Calculated properties

DFT-PBEsol run on InAg₅Au₆, (001) thin film, thickness ≈ 12 Å, indexed as {110} in the underlying tetragonal cell, Hg substituted for the outermost Au (remark: doubtful) finished: DOS near EF (about ±0.2 eV) = 0.300 states/eV per atom
DFT-PBEsol run on RhNaK₂F₆ (Fm3̄m, no. 225), (1 1 0)-oriented surface, thickness t = 11.8 Å finished: calculated smallest direct gap = 1.561 eV
DFT-HSE06 run on chalcopyrite AlCuSe₂ (I4̄2d, no. 122), Ni_Al, 1/10 substitution finished: calculated max. energy gap near EF = 1.294 eV, calculated highest occupied to lowest unoccupied eigenvalue gap = 0.374 eV, M_tot per cell = 3 Bohr magnetons, largest atomic spin magnetic moment = 1.481 Bohr magnetons [observed: undoped AlCuSe2 (I-42d): band gap = 2.61 eV (diffuse reflectance)]
PET-MAD-S 1.6 (machine-learned potential) run on AlIn₂N₃ (I4̄m2, no. 119), (1 0 0)-oriented surface, thickness t = 5.1 Å finished: specific surface energy = 1.79 J/m2
DFT-r2SCAN run on Mo₃Ta₄ (R3̄m, no. 166), Mo_Ta⁰ (site 1 of 2), supercell of 28 atoms finished: DOS near EF (about ±0.4 eV) = 0.702 states/eV per atom
DFT-r2SCAN run on ZnCu₂O₃ (Pmmn, no. 59) finished: lattice parameter a = 3.940 Å, b lattice parameter = 9.477 Å, unit-cell parameter c = 3.265 Å, D_calc = 6.550 g/cm3, average distance from each atom to its closest neighbor = 1.935 Å, shortest nearest-neighbor distance = 1.902 Å
DFT-r2SCAN run on Sr2O5I (C2), (001) surface, 16.9 Å film finished: E_vac − EF = 3.53 eV
DFT-HSE06 run on Zn₅Cu₄Ba₂ (C2/m, no. 12), Pt_Cu (next to 2 Cu and 4 Zn), Pt doping level: 8.33% finished: DOS near EF (about ±0.4 eV) = 0.394 states/eV per atom
DFT-HSE06 run on ordered Mg₀.₄Cd₀.₄Zn₀.₂S (Cm, no. 8), (0 1 0)-oriented surface, thickness t = 4.0 Å finished: CBM depth below vacuum = 3.16 eV
DFT-HSE06 run on AlPt₃Mg₂ (Cmmm, no. 65) finished: DOS near EF (about ±0.4 eV) = 0.180 states/eV per atom
PET-MAD-S 1.6 (machine-learned potential) run on InGa5Sb3Bi2As (Pmm2) finished: polycrystalline shear wave velocity = 2.101 km/s, Debye temperature (elastic) = 224.1 K
r2SCAN+rVV10 run on BaCuCrTe3 (P21/m) finished: largest atomic spin magnetic moment = 3.356 Bohr magnetons